Simulation summary

SevenNet-0 (machine-learned potential) predicts that monoclinic YSc4Al2N7 (Cm) has an atomic volume of 11.2 Å^3/atom. DFT (PBEsol) gives trigonal Nb2CN (P-3m1) an atomic volume of 10.6 Å^3/atom. SevenNet-0 (machine-learned potential) predicts that La3BiSc2Al2O12 (P-4) has an atomic volume of 12.2 Å^3/atom. PET-OMat-S+D3(BJ) (machine-learned potential) gives 4H-SiC an atomic volume of 10.3 Å^3/atom. As measured, SiC (R3m) has a volume of 10.35 Å³/atom (diffraction). SevenNet-0 (machine-learned potential) gives orthorhombic Co2PtNiAl4 (Amm2) an atomic volume of 12.6 Å^3/atom. MACE-MPA-0 (machine-learned potential) predicts that monoclinic ordered Ba0.5Sr1.5HgBi2 (Cm) has an atomic volume of 37.9 Å^3/atom. SevenNet-l3i5 (machine-learned potential) predicts that MgSnN2 (R3m) has an atomic volume of 14.5 Å^3/atom. DFT (PBE) predicts that hexagonal ordered Ta0.5Nb0.5N (P-6) has an atomic volume of 11.5 Å^3/atom. DFT (PBEsol) gives MgCd2Zn2Te5 (Imm2) an atomic volume of 31.5 Å^3/atom. PBE+D3(BJ) predicts that BiSb5Te9 (Cm) has an atomic volume of 31.8 Å^3/atom. DFT (PBEsol) gives hexagonal Ca3Ag3SbP2 (P-62m) an atomic volume of 20.8 Å^3/atom. GFN1-xTB (tight binding) gives Al4P2AsSb (Pm) an atomic volume of 22.2 Å^3/atom. PET-MAD-S 1.6 (machine-learned potential) predicts that IrAuIn4 (R-3m) has an atomic volume of 22.5 Å^3/atom. PET-OMAD-S (machine-learned potential) gives tetragonal BaClBr (P4/nmm) an atomic volume of 31.0 Å^3/atom. MACE-MPA-0 (machine-learned potential) predicts that rhombohedral GaAlO3 (R-3) has an atomic volume of 9.3 Å^3/atom. MACE-MPA-0 (machine-learned potential) predicts that tetragonal Co3Cu (I4/mmm) has an atomic volume of 11.2 Å^3/atom. DFT (PBE) predicts that rock salt HfN (Fm-3m) has an atomic volume of 11.8 Å^3/atom. Experimentally, HfN (Fm-3m) has a volume of 11.53 Å³/atom (diffraction). DFT (PBEsol) predicts that cubic Rb2SnI6 (Fm-3m) has an atomic volume of 41.8 Å^3/atom. In the lab, it shows a volume of 43.36 Å³/atom (diffraction). DFT (PBEsol) predicts that spinel Fe2GaO4 has an atomic volume of 10.4 Å^3/atom. PET-OMat-S (machine-learned potential) predicts that cubic ordered GaSb0.25As0.75 (P-43m) has an atomic volume of 25.3 Å^3/atom. DFT-LDA predicts that monoclinic GeSSe (Pc) has an atomic volume of 23.7 Å^3/atom. SevenNet-l3i5 (machine-learned potential) gives Mg2SO (P4/mmm) an atomic volume of 13.8 Å^3/atom. DFT (PBEsol) predicts that Sn3Ge3P8 (P-6) has an atomic volume of 25.7 Å^3/atom. Stillinger-Weber (force field) gives rhombohedral ordered Cd0.5Zn0.5Se (R3m) an atomic volume of 25.1 Å^3/atom.